compound  symmetry  system  method  remark  result  experimental value
Al6Si5  R-3c, no. 167  on the lattice of Al6Ge5  GGA-PBEsol  -  hole effective mass mh* harmonically averaged over directions 0.336 m_e; GH 42.42 GPa; polycrystalline Young's modulus (Hill) 104.5 GPa; elastic stiffness c11 118.2 GPa; elastic stiffness c12 35.38 GPa  -
BaSrZnLaTe4  P2/m, no. 10  -  HISS  -  V/N 35 Å^3/atom  -
Zr2Si  I4/mcm, no. 140  -0.75% uniaxial strain along [001]  r²SCAN  -  V/N 19 Å^3/atom  unstrained Zr2Si (I4/mcm): volume = 19.29 Å³/atom (diffraction)
BaZn2O3  Immm  -  DFT-LDA  -  hole effective mass mh* harmonically averaged over directions 0.881 m_e; GH 64.77 GPa; polycrystalline Young's modulus (Hill) 169.0 GPa; Hill-averaged Poisson ratio 0.305; polycrystalline P-wave velocity 5.786 km/s  -
Cs3NbSe2Te2  Fmm2, no. 42  -  HSE  -  V/N 46 Å^3/atom  -
CmCl3  P63/m  +1.2% shear strain between [11-20] and [1-100]  r2SCANh  -  maximum local spin moment 6.558 Bohr magnetons  -
Tl2VSCl5  I4mm  -  LAK  -  electron effective mass m* 2.01 m_e  -
Zr4CrFe3  P4/mmm, no. 123  -  PET-OMat-S (machine-learned potential)  -  V/N 16 Å^3/atom  -
WTi2Se6  P-31m, no. 162  -  DFT-LDA  -  computed band-gap energy 0.0 eV  -
TiW2Al2  P4/mbm, no. 127  -  r²SCAN  -  crystal density 10.13 g/cm^3; average nearest-neighbor distance 2.521 Å; unit cell dimension a 6.724 Å; length of lattice vector c 3.404 Å; avg. NN distance at the W site (6 neighbors) 2.622 Å  -
delta-NbNi3  -  -  r2SCAN-L  -  ΔEf -0.3 eV atom⁻¹  formation enthalpy = -130 kJ/mol (give or take 0.049, by calorimetry)
Hf4Co2NiPt  Pmm2, no. 25  -  PET-OMat-S (machine-learned potential)  -  ΔEf -0.6 eV atom⁻¹  -
Ba2TaSnO6  P4/mmm, no. 123  -  r²SCAN  -  computed band-gap energy 0.0 eV  -
Nb2AlC MAX phase  P6_3/mmc, no. 194  +1.2% uniaxial strain along [11-20]  GGA-PBEsol  -  V/N 14 Å^3/atom  -
CrCdO2  R-3m  -  r²SCAN  -  total magnetic moment per atom 0.6 μ_B/atom  -
CdSnS2  Pmmm  -  PET-OMat-S (machine-learned potential)  -  bulk elastic modulus 61 GPa  -
In4AlPAs4  Imm2, no. 44  -  SevenNet-0 (machine-learned potential)  -  GH 21.64 GPa; polycrystalline Young's modulus (Hill) 56.71 GPa; Hill-averaged Poisson ratio 0.310; Vickers hardness HV from an empirical formula 3.268 GPa; polycrystalline P-wave velocity 3.994 km/s; vt (polycrystal) 2.095 km/s  -
AgTlS2  Amm2, no. 38  -  TASK  -  DOS within ~0.4 eV of EF 0.259 states/eV per atom  -
AgVI4  C2, no. 5  -  GGA-PBEsol  -  ΔEf -0.5 eV atom⁻¹  -
La2InO2  I4/mmm, no. 139  +0.8% biaxial strain in the (001) plane  DFT-LDA  doubtful: the average over energy may be far from the value at the Fermi level itself, and can even change the other way  DOS within ~0.2 eV of EF 0.921 states/eV per atom  -
Ba2Ca2SbBiS  I4mm, no. 107  -  HSE  -  electron effective mass m* 0.24 m_e  -
Mg3Pd4Ga2  P-3m1, no. 164  -  revTPSS  doubtful: it includes the strain energy of another functional's geometry  ΔEf -0.6 eV atom⁻¹  -
KYbBr3  Pm-3m  -  r²SCAN  -  ΔEf -2.3 eV atom⁻¹  -
MnPdN2  I-42d, no. 122  -  optB86b-vdW  -  DOS within ~0.2 eV of EF 0.796 states/eV per atom  -
CBr2Se4  Pna2_1, no. 33  at 1.5 GPa  r2SCAN+D3(BJ)  -  distance from C to its farthest first-shell neighbor 1.851 Å; dilatation ΔV/V -8.199 %  -
Sn2Zn5S7  R3m, no. 160  -  MS1  doubtful: the gap is so narrow that the bands may be crossed or inverted  computed minimum direct band gap 0.582 eV  -
PtPd3Ni4  I4/mmm, no. 139  -  EAM (force field)  -  V/N 13 Å^3/atom  -
YScTaNbO8  P2, no. 3  +3% uniaxial strain along [100]  MACE-MPA-0 (machine-learned potential)  -  V/N 13 Å^3/atom  -
CH3F2NOS  P-1  -  mBEEF  -  electron effective mass m* 1.11 m_e  -
Cu9Hg2Ge  P4/mmm, no. 123  -  r²SCAN  -  DOS within ~0.4 eV of EF 0.262 states/eV per atom; polycrystalline Young's modulus (Hill) 119.1 GPa; elastic stiffness c11 178.9 GPa; elastic stiffness c12 97.63 GPa; elastic stiffness c13 128.3 GPa; elastic stiffness c33 168.7 GPa  -
FePt2Mn6  C2/m, no. 12  -  r²SCAN  not the ground state  avg. NN distance at the Mn site (12 neighbors) 2.766 Å  -
Hf2InN  P6_3/mmc, no. 194  -  SevenNet-0 (machine-learned potential)  -  ΔEf -1.1 eV atom⁻¹  -